Simulation summary

double perovskite Ca$_3$O$_6$W, +2.4% biaxial strain in the (100) plane
functional: r2SCAN+D3(BJ)-ATM
volume: 13.1 Å³ per atom
expt.: unstrained Ca3O6W (P21/c): volume = 12.91 Å³/atom (diffraction)

monoclinic InSe (C2/m), +1.5% biaxial strain in the (100) plane, other dimensions held
functional: optB88-vdW
remark: doubtful: it relaxed to a cell whose proportions differ from the given one's by over 8%
energy relative to the unstrained cell: 2.481 meV/atom
mean in-plane stress, positive in tension: 0.972 GPa

tetragonal AuCoRh$_2$ (I$\bar{4}$m2)
functional: AM05
net moment: 0.81 μB per atom

rhombohedral Pd$_3$S$_2$ (R32)
functional: DFT (PBEsol)
energy of formation: -0.30 eV per atom

triclinic Mn$_3$O$_8$V$_2$ (P$\bar{1}$)
functional: CHGNet 0.3.0 (machine-learned potential)
lowest optical phonon at the zone centre (negative if imaginary): -46.67 cm⁻¹

rhombohedral CaInSSe (R3m), on the lattice of CaYSeS
functional: hybrid DFT (HSE06)
density of states within about 0.2 eV of the Fermi level: 0.560 states/eV per atom
mean Fermi velocity: 2.809 10⁵ m/s

rhombohedral AlAs$_3$Ga$_4$P$_2$ (R3m), +3% biaxial strain in the (0001) plane, other dimensions held
functional: DFT (PBEsol)
lowest optical phonon at the zone centre (negative if imaginary): 45.82 cm⁻¹

AgCdAsS4 (I-4)
functional: evGW0@r2SCAN
calculated band gap: 2.76 eV

rhombohedral Ir$_3$Pd (R$\bar{3}$m)
functional: HSE03
density of states within about 0.2 eV of the Fermi level: 0.833 states/eV per atom
mean Fermi velocity: 6.078 10⁵ m/s

ZnCd4S2Te3 (R3m)
functional: DFT (r2SCAN)
energy of formation: -0.64 eV per atom

tetragonal AlN$_2$Sc (P4/mmm), +2.4% biaxial strain in the (001) plane
functional: DD-r2SCANH
calculated smallest direct gap: 1.916 eV

hexagonal Ba$_2$Rh (P6$_3$mc)
functional: optB88-vdW
energy of formation: -0.25 eV per atom

VPd (P4/mmm)
functional: DFT (PBEsol)
volume: 13.6 Å³ per atom

trigonal P$_2$Ru$_3$ (P$\bar{3}$m1)
functional: hybrid DFT (HSE06)
density of states within about 0.2 eV of the Fermi level: 0.326 states/eV per atom
shear modulus (Hill average): 110.8 GPa
Young's modulus (Hill average): 290.9 GPa
elastic constant C11: 417.9 GPa
elastic constant C12: 242.0 GPa
elastic constant C13: 175.4 GPa

rhombohedral Hg$_3$MgS$_2$Se$_2$ (R3m), on the lattice of MgCd3S2Se2
functional: hybrid DFT (HSE06)
calculated smallest direct gap: 0.466 eV

cubic CdCu$_4$Sc (F$\bar{4}$3m), +2.4% biaxial strain in the (110) plane
functional: PET-MAD-S 1.6 (machine-learned potential)
volume: 14.6 Å³ per atom

orthorhombic HgP$_2$ (Pna2$_1$)
functional: optB88-vdW
mean electron mass: 0.22 electron masses

orthorhombic CsO (Cmce), +2.25% uniaxial strain along [010], other dimensions held
functional: GAM
remark: doubtful
static permittivity: 9.8

Ca2Cu2PAs (P-6m2)
functional: MACE-MPA-0 (machine-learned potential)
elastic constant C44: 36.88 GPa
Poisson's ratio (Hill average): 0.248
longitudinal speed of sound in a polycrystal: 5.289 km/s
transverse speed of sound in a polycrystal: 3.062 km/s
elastic Debye temperature: 376.0 K

ReAlSi (I4mm)
functional: PET-OMat-S (machine-learned potential)
energy of formation: -0.46 eV per atom

TaNbAl (I4mm)
functional: PET-OMat-S (machine-learned potential)
shear modulus (Hill average): 63.15 GPa
Young's modulus (Hill average): 166.9 GPa
elastic constant C11: 212.1 GPa
elastic constant C12: 162.5 GPa
elastic constant C13: 100.2 GPa
elastic constant C33: 256.1 GPa

monoclinic S$_3$SeTiV (Cm)
functional: optB86b-vdW
remark: doubtful: it includes the strain energy of another functional's geometry
energy of formation: -1.16 eV per atom

TiMoTaSe6 (P3m1)
functional: rVV10
remark: without LO-TO splitting
top optical phonon: 309 cm⁻¹

trigonal C$_4$HfMoSi$_2$ (P3m1)
functional: SevenNet-l3i5 (machine-learned potential)
remark: doubtful: the cell is unstable against strain in DFT
bulk modulus: 183 GPa

hexagonal AlInZr$_4$ (P$\bar{6}$m2)
functional: DFT (r2SCAN)
density: 6.524 g/cm³
mean distance to the nearest neighbour: 2.882 Å
lattice constant a: 4.983 Å
lattice constant c: 5.998 Å
mean distance from the Zr site to its first shell of neighbours: 3.161 Å

rhombohedral CaCl$_6$In$_2$Pb (R3)
functional: PET-MAD-S 1.6 (machine-learned potential)
volume: 32.1 Å³ per atom

monoclinic AuBO$_2$ (C2/m), on the lattice of AgBO2
functional: HSE12s
lowest optical phonon at the zone centre (negative if imaginary): 88.91 cm⁻¹

trigonal HfRe$_3$S$_6$Te$_2$ (P3m1)
functional: vdW-DF3-opt2
calculated band gap: 0.00 eV

trigonal HfPdTe$_4$ (P$\bar{3}$m1)
functional: DFT (PBEsol)
remark: without LO-TO splitting
top optical phonon: 204 cm⁻¹

trigonal As$_6$BGa$_4$In (P3m1)
functional: DFT (PBEsol)
remark: without LO-TO splitting
top optical phonon: 623 cm⁻¹

tetragonal SbSnTi$_2$Zr$_2$ (I4mm), on the lattice of Zr2Ti2BiSb
functional: DFT (PBEsol)
density of states within about 0.2 eV of the Fermi level: 0.849 states/eV per atom

HfZrSn (I4mm)
functional: DFT (r2SCAN)
resistivity at 300 K: 44.5 μΩ cm